Calculated properties

We ran r2SCAN on KZr2Ni2BiSb2 in P3m1, no. 156 and found that its bulk modulus B is 56 GPa.
When Zn3GaAl4 in R3m, no. 160 is calculated with r2SCAN, the bulk modulus B is 87 GPa.
We ran r2SCAN+rVV10 on WB2S4 in P-3m1, no. 164 and found that its bulk modulus B is 59 GPa.
We ran r2SCAN+U on ErCuO2 in P2/c and found that its bulk modulus B is 137 GPa.
When Ni2(TeO3)F2 in Pnma, no. 62 is calculated with r2SCAN+U, the bulk modulus B is 91 GPa.
We ran r2SCAN+rVV10 on Rb2SnTe4 in P21/c, no. 14 and found that its bulk modulus B is 12 GPa.
We ran r2SCAN on B20 CoSi in P213 and found that its bulk modulus B is 247 GPa. Experimentally, it has a bulk modulus of 207 GPa.
When CaNiO2 in R-3m, no. 166 is calculated with r2SCAN+U, the bulk modulus B is 155 GPa.